Calculations on RuCo2PtSi8 (Pmmm) with GGA-PBEsol (remark: without LO-TO splitting) yield a highest Γ-point phonon frequency of 404 1/cm.
Calculations on Fe5Pt3Ni2 (P4/mmm) with EAM (force field) (remark: without LO-TO splitting) yield a highest Γ-point phonon frequency of 302 1/cm.
Calculations on tetragonal S5TaV (I4mm) with PET-MAD-S 1.6 (machine-learned potential) (remark: without LO-TO splitting) yield a highest Γ-point phonon frequency of 465 1/cm.
Calculations on YPb3 (Pm-3m) (on the lattice of CaPb3) with vdW-DF-cx (remark: without LO-TO splitting) yield a highest Γ-point phonon frequency of 113 1/cm.
Calculations on zinc-blende Si0.5Ge0.5 with DFT-LDA (remark: without LO-TO splitting) yield a highest Γ-point phonon frequency of 416 1/cm. Measurements on Si0.5Ge0.5 (diamond-type random alloy, Fd-3m) find a highest zone-centre phonon of 490 cm⁻¹ (film, 300 K, Raman scattering).
With DFT-LDA, we obtain for rhombohedral AsBrMg2 (R3m) (remark: doubtful; without LO-TO splitting) a highest Γ-point phonon frequency of 355 1/cm.
Calculations on Al2AsSb (R3m) (+2.4% biaxial strain in the (10-10) plane) with MACE-MPA-0+D3(BJ) (machine-learned potential) (remark: without LO-TO splitting) yield a highest Γ-point phonon frequency of 332 1/cm.
With GGA-PBE, we obtain for trigonal Se2Sn3Te (P-3m1) (biaxially strained by +1.5% in the (0001) plane) (remark: without LO-TO splitting) a highest Γ-point phonon frequency of 143 1/cm.
Calculations on orthorhombic ordered CsCl0.6Br0.4 (Immm) with PET-OMat-S (machine-learned potential) (remark: without LO-TO splitting) yield a highest Γ-point phonon frequency of 119 1/cm.
With GGA-PBEsol, we obtain for TaScS2 (P-6m2) (remark: without LO-TO splitting) a highest Γ-point phonon frequency of 427 1/cm.
With PET-OMat-S (machine-learned potential), we obtain for tetragonal CoSi2W (P4/mmm) (remark: without LO-TO splitting) a highest Γ-point phonon frequency of 406 1/cm.
With RPBE, we obtain for hexagonal ScN (scandium mononitride) (P63mc) (fixed InN cell) (remark: without LO-TO splitting) a highest Γ-point phonon frequency of 484 1/cm. Experimentally, ScN (Fm-3m) has a highest zone-centre phonon of 340.7 cm⁻¹ (film, spectroscopic ellipsometry).
Calculations on tetragonal HfSb2SrTe2 (P4mm) (-2.25% biaxial (100) strain at constant perpendicular cell length) with PET-OMAD-S+D3(BJ) (machine-learned potential) (remark: without LO-TO splitting) yield a highest Γ-point phonon frequency of 182 1/cm.
Calculations on rhombohedral ordered HgS0.5Se0.5 (R-3m) with MACE-MPA-0 (machine-learned potential) (remark: without LO-TO splitting) yield a highest Γ-point phonon frequency of 174 1/cm.
With PET-OMAD-S (machine-learned potential), we obtain for LaZn3Si2 (P6/mmm) (remark: without LO-TO splitting) a highest Γ-point phonon frequency of 310 1/cm.
With GGA-PBE, we obtain for cubic AgLi (Pm-3m) (fixed MgAg cell) (remark: without LO-TO splitting) a highest Γ-point phonon frequency of 247 1/cm.
With GGA-PBEsol, we obtain for 4H-zinc(II) sulfide (P63mc) (remark: without LO-TO splitting) a highest Γ-point phonon frequency of 337 1/cm. When ZnS (F-43m) is measured, the highest zone-centre phonon is 276.9 cm⁻¹ (inelastic neutron scattering at room temperature).
Calculations on tetragonal PtScSn2 (P4/mmm) with MACE-MPA-0 (machine-learned potential) (remark: without LO-TO splitting) yield a highest Γ-point phonon frequency of 199 1/cm.
With GGA-PBEsol, we obtain for cubic ordered Ga0.25Sc0.75N (P-43m) (remark: without LO-TO splitting) a highest Γ-point phonon frequency of 623 1/cm.
With PET-OMat-S (machine-learned potential), we obtain for full-Heusler AlFe2Nb (biaxially strained by -0.75% in the (001) plane) (remark: without LO-TO splitting) a highest Γ-point phonon frequency of 343 1/cm.
With PET-OMat-S (machine-learned potential), we obtain for orthorhombic AuFeNi2 (Pmma) (remark: without LO-TO splitting) a highest Γ-point phonon frequency of 249 1/cm.
Calculations on Ti3Mo3Al2C4 (P3m1) with MACE-MPA-0 (machine-learned potential) (remark: without LO-TO splitting) yield a highest Γ-point phonon frequency of 662 1/cm.
Calculations on ZrNb3Si4 (Pmm2) with PET-MAD-S 1.6 (machine-learned potential) (remark: without LO-TO splitting) yield a highest Γ-point phonon frequency of 391 1/cm.
With GGA-PBE, we obtain for InN (F-43m) (-3% biaxial strain in the (001) plane) (remark: without LO-TO splitting) a highest Γ-point phonon frequency of 466 1/cm. In experiments on InN (F-43m), the highest zone-centre phonon is 457 cm⁻¹ (film, Raman scattering).
With SevenNet-l3i5 (machine-learned potential), we obtain for Cs2Pt3S2Se2 (Fmm2) (-1.5% uniaxial strain along [100]) (remark: without LO-TO splitting) a highest Γ-point phonon frequency of 305 1/cm.
With MACE-MPA-0+D3(BJ) (machine-learned potential), we obtain for tetragonal BaBr2ClCs (P4/mmm) (remark: without LO-TO splitting) a highest Γ-point phonon frequency of 215 1/cm.
With PBE+D3(BJ), we obtain for beta-indium(II) selenide (P63/mmc) (biaxially strained by +1.6% in the (0001) plane) (remark: without LO-TO splitting) a highest Γ-point phonon frequency of 217 1/cm. As measured, unstrained InSe (P63/mmc) has a highest zone-centre phonon of 227 cm⁻¹ (micro-Raman at room temperature).
With GGA-PBE, we obtain for tetragonal ordered NaCl0.8I0.2 (P4/mmm) (remark: without LO-TO splitting) a highest Γ-point phonon frequency of 238 1/cm.
With GGA-PBEsol, we obtain for cubic strontium hafnium oxide (Pm-3m) (remark: doubtful; without LO-TO splitting) a highest Γ-point phonon frequency of 597 1/cm.
With PET-OMAD-S (machine-learned potential), we obtain for orthorhombic Al2AsInN2 (Imm2) (remark: without LO-TO splitting) a highest Γ-point phonon frequency of 646 1/cm.
Calculations on cubic Al3Rh (Pm-3m) with SCAN (remark: without LO-TO splitting) yield a highest Γ-point phonon frequency of 354 1/cm.
Calculations on cubic FeLa2O6Ti (Fm-3m) with PET-OMat-S (machine-learned potential) (remark: without LO-TO splitting) yield a highest Γ-point phonon frequency of 749 1/cm.